First-principles data

crystal	space group	system	theory	volume [Å³ per atom]	experimental value
In7NP6	R3m	-	DFT (r2SCAN)	24.2	-
NiPd3Sb6Sn2	R-3	-	DFT-PBEsol	22.0	-
BaLaMn2S5	P4/mmm	biaxially strained by +1.5% in the (001) plane	DFT (LDA)	20.3	-
AlNaSi	P4/nmm	biaxially strained by +1% in the (001) plane	DFT-PBEsol	20.8	unstrained AlNaSi (P4/nmm): volume 21.03 Å³/atom (diffraction)